- As$_{2}$Ge$_{2}$Te$_{5}$ [#164], Sb incorporated on the Te sublattice (next to 6 Ge), substituted fraction x = 1/20: rev-vdW-DF2 (remark: doubtful) lattice constant c 16.61 Å
- GaAl4Sb5 [Imm2], (100) surface, 8.7 Å film: PBEsol valence band maximum below the vacuum level 4.83 eV
- LiS$_{3}$Se$_{2}$Y$_{3}$ [#189]: MACE-MPA-0 (machine-learned potential) ΔE$_{f}$ -1.50 eV per atom
- As$_{4}$HfMo [#8], (010) facet, 5.0 Å thick layer: PBEsol WF 4.26 eV
- R-phase BiFeO$_{3}$, neutral missing Bi atom, 30-atom simulation cell: r2SCAN+rVV10 total spin magnetic moment of the cell 1 μ_B, largest local spin magnetic moment μ$_{spin}$ 3.718 μ_B
- ThCr2Si2-type As$_{2}$LaPd$_{2}$, (100) facet, 12.7 Å thick layer: LDA average nearest-neighbor distance 2.597 Å, film thickness measured between the outermost atomic centers 11.02 Å, smallest interatomic separation 2.434 Å
- MgO$_{4}$Zn$_{3}$ [#8], (010) facet, 8.1 Å thick layer: PBE+D3 computed electronic band gap 1.74 eV [observed: MgO4Zn3 (alloy, P63mc): band gap 3.83 eV (film, optical absorption)]
- Li$_{4}$Mg$_{2}$PbSn [#166], neutral missing Sn atom, 32-atom simulation cell: PBE mean density of states in a window of roughly ±0.4 eV centred on E$_{F}$ 0.259 states/eV per atom
- N$_{6}$Nb$_{2}$Ta$_{3}$V [#174]: r2SCAN+rVV10 (remark: doubtful: it includes the strain energy of another functional's geometry) E$_{mix}$ (ref. TaNbN$_{2}$ and TaVN$_{2}$, both P$\bar{6}$) 15.96 meV/atom
- O$_{4}$TiZr [#31], (100) facet, 7.8 Å thick layer: PW91 E$_{vac}$ − E$_{CBM}$ 3.53 eV
- C11b NbSi$_{2}$, (001) facet, 12.2 Å thick layer: PW91 surface energy 1.60 J/m²
- PbSn [#51], (100) facet, 7.1 Å thick layer: PBEsol average nearest-neighbor distance 2.926 Å, film thickness measured between the outermost atomic centers 5.534 Å, smallest interatomic separation 2.819 Å
- BaIr$_{2}$P$_{2}$ [#139]: PBEsol mean density of states in a window of roughly ±0.4 eV centred on E$_{F}$ 0.461 states/eV per atom
- BN [#216], (110) facet, 9.0 Å thick layer: r²SCAN (remark: doubtful: it includes the strain energy of another functional's geometry) surface energy 2.95 J/m²
- ilmenite CdO$_{3}$Sn [#148], (11$\bar{2}$0) facet, 5.5 Å thick layer: r²SCAN surface energy 1.23 J/m²
- FePS$_{3}$, neutral P-on-Fe antisite defect in a sheet, 30-atom simulation cell: LDA (remark: doubtful: the moment doesn't fit the electron count, so bands are partly filled on this k-mesh) total spin magnetic moment of the cell 0.840 μ_B, largest local spin magnetic moment μ$_{spin}$ 0.057 μ_B
- BaF$_{4}$Sr [#129], (100) facet, 8.4 Å thick layer: HSE06@PBE computed electronic band gap 7.43 eV
- Hg2In3GaSe8 [C2]: PBE0@PBE computed electronic band gap 2.16 eV
- BiIn$_{2}$Sb [#11], (010) facet, 4.8 Å thick layer: LDA WF 4.43 eV
- BaCd2Sb2 [P-3m1], (10-11) surface, 7.3 Å film: LDA (remark: doubtful: it includes the strain energy of another functional's geometry) surface energy 0.43 J/m²
- C$_{2}$MoSi [#156]: PBE mean density of states in a window of roughly ±0.4 eV centred on E$_{F}$ 0.347 states/eV per atom
- Al$_{2}$Se$_{4}$Zn [#82], neutral missing Zn atom, 35-atom supercell, referenced to the pure elements: LDA (remark: doubtful: it includes the strain energy of another functional's geometry) defect formation enthalpy ΔH$_{f}$ 3.54 eV
- zincblende AsIn, (110) facet, 6.6 Å thick layer: RPBE (remark: doubtful: it includes the strain energy of another functional's geometry) surface energy 0.38 J/m² [observed: surface energy 0.43 J/m² (single crystal, (110) face, indentation)]
- fluorite-type CoSi$_{2}$ [#225]: PBEsol (remark: doubtful) mean density of states in a window of roughly ±0.4 eV centred on E$_{F}$ 0.357 states/eV per atom
- Cd2V2O7 [C2/m], (110) surface, 16.6 Å film: B3LYP E$_{vac}$ − E$_{CBM}$ 4.05 eV
- HfO$_{4}$Zr, (010) film, roughly 10 angstroms thick, using the ordered phase's crystallographic axes, outermost oxygen atoms replaced by selenium: LDA valence band maximum below the vacuum level 6.64 eV
- orthorhombic B$_{4}$Fe, (010) facet, 5.3 Å thick layer: LDA WF 6.12 eV
- CdHgS$_{2}$ [#160], (11$\bar{2}$0) facet, 6.3 Å thick layer: PBE valence band maximum below the vacuum level 5.76 eV
- ReSTe [#216], (001) facet, 15.0 Å thick layer: PET-MAD-S 1.6 (machine-learned potential) surface energy 0.59 J/m²
- Nb2W [Fmmm]: PBEsol cell volume per atom 16.8 Å³ per atom
- GeSi$_{7}$ [#146], neutral Si-on-Ge antisite defect, 32-atom simulation cell: PBE mean density of states in a window of roughly ±0.4 eV centred on E$_{F}$ 0.117 states/eV per atom
- AsBaFe$_{2}$P [#107], (100) facet, 3.8 Å thick layer: PET-OMat-S (machine-learned potential) surface energy 1.03 J/m²